compound	symmetry	case	theory	remark	result	lab value
I2 Na1 Tl1	P4/mmm	-	PBEsol	-	ΔE<sub>f</sub> -1.0 eV atom⁻¹	-
As1 Cd1 Mg2 P1	Pmm2	under uniaxial strain of -1.2% in the [010] direction	PBEsol	-	a-axis length 3.834 Å; b-axis length 3.810 Å; cell parameter along the c axis 20.77 Å; D<sub>calc</sub> 4.382 g/cm^3; average nearest-neighbor distance 2.641 Å; shortest As–neighbor distance in the first coordination shell 2.687 Å	-
Hf1 N4 Nb1 Zr2	R3m	under uniaxial strain of +1.5% in the [0001] direction	MACE-MPA-0 (machine-learned potential)	-	E(ε) − E(0) 2.006 meV per atom; uniaxial stress (tension positive) 3.641 GPa	-
Cd1 Sb4 Te7	P-3m1	-	rVV10	-	bulk modulus B 38 GPa	-
RbBe3FeF9	P1	-	r²SCAN	-	maximum atom-resolved spin moment 3.730 Bohr magnetons	-
Au3Ag2Cu7	P-4m2	-	PBEsol	doubtful	N(E) within ~0.4 eV of E<sub>F</sub> 0.249 states/eV per atom	-
La4 Mg1 O1 S6	P6<sub>3</sub>mc	under uniaxial strain of +3% in the [0001] direction	PBE	-	a-axis length 9.482 Å; cell parameter along the c axis 7.047 Å; D<sub>calc</sub> 4.771 g/cm^3; average nearest-neighbor distance 2.567 Å; shortest S–neighbor distance in the first coordination shell 2.570 Å; maximum first-shell S–neighbour separation r<sub>max</sub> 3.044 Å	-
ordered Mg<sub>0.5</sub>Cd<sub>0.5</sub>Sc<sub>2</sub>Al	R-3m	-	LDA	-	minimum optical phonon frequency ω<sub>min</sub> at the Γ point (imaginary modes negative) 89.43 1/cm	-
Ge7Si3	R3m	+4.5% uniaxial strain along [0001]	HSE06	-	computed minimum direct band gap 0.656 eV	-
NbW3S7Se	Pm	-1.5% uniaxial strain along [010]	PBE+D3(BJ)	-	a-axis length 5.576 Å; b-axis length 3.158 Å; cell parameter along the c axis 12.08 Å; D<sub>calc</sub> 7.398 g/cm^3; average nearest-neighbor distance 2.419 Å; shortest S–neighbor distance in the first coordination shell 2.401 Å	-
Au2 Co1 Cu3	P2/m	-	PET-OMat-S (machine-learned potential)	-	volume 14 Å^3/atom	-
ordered Ga<sub>0.5</sub>Al<sub>0.5</sub>P<sub>0.875</sub>As<sub>0.125</sub>	P3m1	-	PET-OMAD-S (machine-learned potential)	-	volume 21 Å^3/atom	-
Nb1 O8 Ti3	P2/m	-	GFN1-xTB (tight binding)	-	N(E) within ~0.4 eV of E<sub>F</sub> 0.317 states/eV per atom	-
ordered CoPdSi<sub>0.5</sub>Ge<sub>0.5</sub>	P-6m2	-	PET-OMat-S (machine-learned potential)	not the ground state	minimum optical phonon frequency ω<sub>min</sub> at the Γ point (imaginary modes negative) 66.88 1/cm	-
C1 Li2 Se3	P6<sub>3</sub>/mcm	-	AM05	-	N(E) within ~0.4 eV of E<sub>F</sub> 0.162 states/eV per atom	-
La1 Li1 O7 V2	I-4m2	under uniaxial strain of +2% in the [110] direction	PBEsol	-	volume 12 Å^3/atom	-
ordered Ga<sub>0.5</sub>Al<sub>0.5</sub>As	C222	(010) biaxial strain, ε = +3%	PET-OMAD-S (machine-learned potential)	-	E(ε) − E(0) 11.80 meV per atom; average in-plane stress (tensile positive) 2.681 GPa	-
Ga2 Ge2 Te5	P-3m1	-	LDA	-	N(E<sub>F</sub>) 0.345 states/eV per atom	-
Mo1 O5 Pb2	C2/m	+3% strain along the [100] axis, no transverse cell relaxation	PBEsol	-	computed E<sub>g</sub> 2.8 eV	unstrained Mo1 O5 Pb2 (C2/m): band gap = 4.25 eV (single crystal, optical absorption edge)
Cu6 S5 Se1	P3m1	at a pressure of 1.5 GPa	r2SCAN+SOC	-	computed E<sub>g</sub> 0.0 eV	-
N1 V1	P6<sub>3</sub>mc	(0001) biaxial strain, ε = +1.5%	PBE	-	out-of-plane strain normal to (0001) -1.248 %	-
C15 TaV2	Fd-3m	+2% uniaxial strain along [001], other dimensions held	PBEsol	-	minimum optical phonon frequency ω<sub>min</sub> at the Γ point (imaginary modes negative) 147.7 1/cm	-
Hf1 Mo1 N2	P-6m2	(0001) biaxial strain, ε = +2%	PBEsol	-	minimum optical phonon frequency ω<sub>min</sub> at the Γ point (imaginary modes negative) 58.03 1/cm	-
ordered Ta<sub>0.5</sub>Nb<sub>0.5</sub>N	P-6	-	SevenNet-0 (machine-learned potential)	-	single-crystal elastic constant C44 107.2 GPa	-
WC-type TaC	-	-	PET-MAD-S 1.6 (machine-learned potential)	-	isotropic shear modulus μ (Hill approximation) 120.5 GPa; Young's modulus E in the Hill approximation 305.8 GPa; total energy with respect to the NaCl-type structure 443.5 meV per atom	TaC (B1, Fm-3m): shear modulus = 220 GPa (300 K); TaC (Fm-3m): Young's modulus = 560 GPa
R-Nb<sub>2</sub>O<sub>5</sub>	C2/m	-	HSE06@PBE	-	computed minimum direct band gap 4.857 eV	Nb2O5 (orthorhombic T-phase, Pbam): band gap = 3.42 eV (powder, UV-vis spectroscopy)
ordered In<sub>0.25</sub>Ga<sub>0.25</sub>Al<sub>0.5</sub>N	I-4	at a pressure of 7.5 GPa	PBEsol	-	volume 11 Å^3/atom	-
Co3 Ir1	R-3m	-	SevenNet-0 (machine-learned potential)	-	ΔE<sub>f</sub> 0.1 eV atom⁻¹	-
lonsdaleite Ge	-	-	PBEsol	-	D<sub>calc</sub> 5.257 g/cm^3; average nearest-neighbor distance 2.457 Å; a-axis length 4.006 Å; cell parameter along the c axis 6.604 Å; average Ge-site bond length (4 nearest neighbors) 2.461 Å	Ge (P63/mmc): a = 3.986, c = 6.577 Å (nanostructure, synchrotron X-ray diffraction); Ge (α, Fd-3m): density = 5.32 g/cm³
Co4 Li1 Sc1 Se8	F-43m	-	r²SCAN	-	hole effective mass (harmonic mean over directions) 2.173 m0; isotropic shear modulus μ (Hill approximation) 29.50 GPa; Young's modulus E in the Hill approximation 78.60 GPa; single-crystal elastic constant C11 105.8 GPa; single-crystal elastic constant C12 64.29 GPa	-
Ba1 O6 Pb1 Ti2	P4mm	-	PBEsol	-	ΔE<sub>f</sub> -2.8 eV atom⁻¹	-
FeGe3SeSTe2	Pm	-	PBE	not the ground state	N(E) within ~0.2 eV of E<sub>F</sub> 0.346 states/eV per atom; DOS spin polarization near E<sub>F</sub> -91.50 %; maximum atom-resolved spin moment 3.155 Bohr magnetons	-